Computed values

Formula, Space group, System, experimental value, Method, Result
HfFe4As4, "P-3m1, #164", -, -, r2SCAN+rVV10, mass density 7.93 g/cc; cohesion energy 4.56 eV per atom; total density of states (TDOS) at EF 0.425 per eV per atom
Ba2Ru2ZnSb4, "I4mm, #107", -, -, r2SCAN meta-GGA, mass density 6.94 g/cc; decomposition energy ΔEd (compound minus competing phases) 82 meV atom⁻¹; cohesion energy 3.76 eV per atom; total density of states (TDOS) at EF 0.24 per eV per atom
Fe21Ga7O40, "C2, #5", -, -, r2SCAN+U, largest local moment 3.96 μ_B; magnetic polarization J 1.13 T; FM stabilisation energy against the most favourable competing order -97 meV per magnetic atom
Cr6GaGe, "Pm-3, #200", (201)-oriented surface, -, r2SCAN meta-GGA, surface energy per unit area 1.63 J m⁻²
FeAlGe2, Cmce, -, -, r2SCAN meta-GGA, calculated energy band gap 0.00 eV
SrGePN3, P21, -, -, r2SCAN meta-GGA, volume 13.9 Å³/atom
Mg4InPSe4, "Cmc2_1, #36", -, -, r2SCAN+rVV10, formation energy -1.19 eV per atom
Co3Ni3C, P-31m, -, -, r2SCAN meta-GGA, formation energy 0.17 eV per atom
MgCN2, "Pnma, #62", -, -, "diffusion Monte Carlo on cohesion (with LDA's fixed nodes, against r2SCAN+rVV10)", cohesive energy correction ΔE_coh from diffusion quantum Monte Carlo -0.13 eV per atom
Pd2C, "R-3m, #166", -, -, r2SCAN meta-GGA, magnetic moment 0.00 μ_B/atom
HgCdTe2, "R-3m, #166", -, -, r2SCAN+rVV10, formation energy -0.21 eV per atom
In2GeSe2, "Pnma, #62", -, -, r2SCAN+rVV10, magnetic moment 0.00 μ_B/atom
Ba3HfSe5, "P-1, #2", -, -, r2SCAN meta-GGA, magnetic moment 0.00 μ_B/atom
Mn4Fe3Se8, "P-3m1, #164", -, -, r2SCAN meta-GGA, largest local moment 4.22 μ_B; magnetic polarization J 0.24 T; Fermi-level spin polarization magnitude 100 %; FM stabilisation energy against the most favourable competing order -192 meV per magnetic atom
La5Ru3In2, "I2_13, #199", -, -, r2SCAN meta-GGA, B0 64 GPa
TaMoO4, "Cmmm, #65", -, -, r2SCAN meta-GGA, volume 11.8 Å³/atom
BaMnTaO5, "P-1, #2", -, -, r2SCAN+U, formation energy -2.93 eV per atom
TcMn4OsZn2C, "Pmmm, #47", -, -, r2SCAN meta-GGA, self-consistent anisotropy field Ba at the r2SCAN level 11.1 T; magnetic hardness parameter κ (self-consistent r2SCAN) 2.12; theoretical maximum BH product from self-consistent r2SCAN calculations 305 kJ/m³; μ_0M (r2SCAN) 1.24 T
chalcopyrite ZnGeAs2, "I-42d, #122", -, volume = 22.40 Å³/atom (diffraction), r2SCAN+rVV10, volume 22.3 Å³/atom
FeCuC, "P-1, #2", -, -, r2SCAN meta-GGA, mass density 6.53 g/cc; decomposition energy ΔEd (compound minus competing phases) 65 meV atom⁻¹; cohesion energy 5.33 eV per atom; total density of states (TDOS) at EF 0.36 per eV per atom
Zn5Se4S, "R3m, #160", -, -, r2SCAN+rVV10, mass density 5.13 g/cc; decomposition energy ΔEd (compound minus competing phases) 8 meV atom⁻¹; cohesion energy 3.07 eV per atom
Cs4SiI3, "I-43m, #217", (110)-oriented surface, -, r2SCAN meta-GGA, surface energy per unit area 0.12 J m⁻²
BaRh2Si2, "I4/mmm, #139", compare: structure, -, LDA against the same structure relaxed again, relative energy ΔE_LDA with respect to the trial's reported lower-energy structure 12 meV atom⁻¹
Ti4CrC5, "I4/m, #87", -, -, r2SCAN meta-GGA, B0 257 GPa
Y3TiO6, "P2_1/c, #14", -, -, r2SCAN+U, mass density 5.30 g/cc; decomposition energy ΔEd (compound minus competing phases) 81 meV atom⁻¹
FePO4, C2, -, FePO4 (P3121): bulk modulus = 24.2 GPa (high-pressure neutron powder diffraction), r2SCAN+U, B0 59 GPa
MnPd8, I4/mmm, -, -, r2SCAN meta-GGA, G 63 GPa; Young's modulus (Y) 169 GPa
K3Li2Ti2F11, Pmma, -, -, r2SCAN+U, mass density 3.15 g/cc; decomposition energy ΔEd (compound minus competing phases) 46 meV atom⁻¹
BeScON, "Pca2_1, #29", -, -, r2SCANh, calculated Eg^dir 1.86 eV; mass density 3.72 g/cc; decomposition energy ΔEd (compound minus competing phases) 104 meV atom⁻¹
FeVO3, R-3, start: HSE06, -, spin-polarised G₀W₀@HSE06 (with r2SCAN+U's spin-orbit coupling added), G0W0(HSE06) quasiparticle gap including SOC 1.64 eV; conduction-band-edge exchange splitting ΔEex (G₀W₀/HSE06 + SOC) 1.93 eV; separation between the CBM and the lowest empty d state in spin-orbit-corrected one-shot GW starting from HSE06 0.00 eV
RuO(NO3)2, "Cmcm, #63", -, -, r2SCAN+rVV10, formation energy -0.46 eV per atom
CaMnN2, Fdd2, "double counting: following, bands: pbesol, kelvin: 600", -, "PBEsol+DMFT at 600 K, paramagnetic", PM-state E_gap (DMFT) 0.0 eV; DMFT persistent local moment 2.69 μ_B; instantaneous on-site magnetic moment m_inst (DMFT) 3.05 μ_B